Crystal & Space group & Case & Method & Remark & Result & measured \\
\hline
BaK$_{2}$S$_{2}$ & P$\bar{3}$m1 & - & LDA & - & formation energy -1.7 eV/atom & - \\
CuMn$_{2}$S$_{4}$Sc & P4/mmm & - & PBE & - & net spin moment 0.3 μ_B/atom & - \\
SrCl2 & P42/mnm & - & r2SCAN & - & ε$_{s}$ 6 & SrCl2 (Fm-3m): static permittivity 9.19 (298 K) \\
NbO$_{5}$Ta & P2/m & under biaxial strain of -2.4% in the (001) plane & PBEsol & - & energy relative to the unstrained structure 4.792 meV per atom; mean biaxial stress (tension positive) -1.597 GPa & - \\
Cd$_{3}$Mg$_{2}$SSe$_{5}$Zn & P3m1 & - & PET-OMAD-S (machine-learned potential) & - & mean atomic volume 26 A^3/atom & - \\
BiCl$_{2}$CuTe & Cmcm & - & HSE06 & - & calculated minimum vertical band gap 2.142 eV & - \\
TiNb4CN4 & C2/m & +1% uniaxial strain along [100] & r2SCAN & - & density of electronic states g(E) within roughly 0.2 eV on either side of the Fermi level 0.395 states/eV per atom; energy relative to the unstrained structure 1.071 meV per atom; σ (uniaxial, tension positive) 3.280 GPa & - \\
Co$_{2}$Cu$_{3}$Ni$_{3}$ & P4mm & under biaxial strain of +1% in the (110) plane & SevenNet-0 (machine-learned potential) & - & mean atomic volume 11 A^3/atom & - \\
InLa$_{2}$O$_{6}$Ti & R$\bar{3}$ & - & PBEsol & - & largest atomic spin magnetic moment 0.677 μB & - \\
O$_{6}$PbSr$_{2}$Ti & Fm$\bar{3}$m & - & PBE+U & - & mean atomic volume 14 A^3/atom & - \\
NaPSr & P$\bar{6}$2m & - & LDA & - & calculated minimum vertical band gap 1.068 eV & - \\
Cd$_{2}$SeTe & P3m1 & - & HSE06@PBE & - & calculated electronic band gap 1.0 eV & - \\
θ-aluminium oxide & - & under biaxial strain of +1% in the (001) plane & PET-OMAD-S+D3(BJ) (machine-learned potential) & - & lowest zone-center optical phonon frequency (negative if imaginary) 191.8 1/cm & - \\
MgNb2O6 & Cmmm & - & PBEsol & doubtful: it includes the strain energy of another functional's geometry & ΔE relative to the P42/mnm configuration 34.55 meV per atom & - \\
CaMnSi & P4/nmm & - & MACE-MPA-0 (machine-learned potential) & doubtful: it relaxed to a cell whose proportions differ from the given one's by over 8% & mean atomic volume 21 A^3/atom & volume 20.81 Å³/atom (diffraction) \\
InTe & Fm-3m & at 4 GPa & PBEsol & - & density of electronic states g(E) within roughly 0.2 eV on either side of the Fermi level 0.408 states/eV per atom & - \\
Mn$_{3}$O$_{16}$P$_{4}$Ti & Pm & - & r2SCAN & - & largest atomic spin magnetic moment 4.480 μB & - \\
O$_{5}$TaV & I4mm & - & PW91 & - & calculated electronic band gap 0.2 eV & - \\
Mn$_{3}$NRh & Pm$\bar{3}$m & under an applied pressure of 6 GPa & PBE & - & mean atomic volume 10 A^3/atom & - \\
GeMgO$_{4}$Sn$_{2}$ & Cm & - & r2SCAN+rVV10 & doubtful: it includes the strain energy of another functional's geometry & formation energy -1.5 eV/atom & - \\
Cu$_{5}$La & P6/mmm & fixed LaPd$_{5}$ cell & PBEsol & doubtful & density of electronic states g(E) within roughly 0.2 eV on either side of the Fermi level 0.629 states/eV per atom & - \\
La$_{2}$Na$_{2}$O$_{10}$Si$_{3}$ & I4/mmm & - & PBE & - & harmonic average of the effective mass of holes over crystal directions 1.293 mₑ & - \\
calcite-type aluminium orthoborate & R$\bar{3}$c & - & r2SCAN & - & calculated minimum vertical band gap 6.854 eV & - \\
CaO$_{6}$PbTi$_{2}$ & P4/mmm & - & PBE & - & cell parameter a 3.923 Å; unit-cell parameter c 7.859 Å; volumetric mass density 6.028 g/cc; average nearest-neighbour interatomic distance 2.111 Å & - \\
BaO$_{2}$Sn & P4mm & - & optB88-vdW & - & elastic modulus C$_{33}$ 45.09 GPa; elastic modulus C$_{44}$ 24.13 GPa; Poisson's ratio (Voigt–Reuss–Hill average) 0.298 & - \\
tetragonal silicon(IV) sulfide & I$\bar{4}$2d & under biaxial strain of -0.75% in the (001) plane & PET-OMat-S (machine-learned potential) & - & mean atomic volume 23 A^3/atom & unstrained SiS2 (I-42d): volume 21.34 Å³/atom (diffraction) \\
S$_{4}$Se$_{2}$W$_{3}$ & - & two-dimensional structure & LDA & - & calculated electronic band gap 1.7 eV & - \\
MoSi$_{4}$W & C2/m & -1% [100] uniaxial strain & PBEsol & doubtful: the average over energy may be far from the value at the Fermi level itself, and can even change the other way & density of electronic states g(E) within roughly 0.2 eV on either side of the Fermi level 0.083 states/eV per atom & - \\
IrPdSi2 & Pmn21 & -3% biaxial strain in the (001) plane & r2SCAN & - & mean atomic volume 14 A^3/atom & - \\
BiCuF$_{4}$ & Cmmm & under an applied pressure of 12 GPa & PBEsol & doubtful & density of electronic states g(E) within roughly 0.2 eV on either side of the Fermi level 0.329 states/eV per atom & - \\
CN$_{3}$Ti$_{4}$ & P4/mmm & -2% [001] uniaxial strain & PBE & - & mean atomic volume 10 A^3/atom & - \\
Si$_{5}$TaW$_{3}$ & Cm & - & r2SCAN & - & mean distance between the tantalum site and the 10 closest atoms 2.753 Å & - \\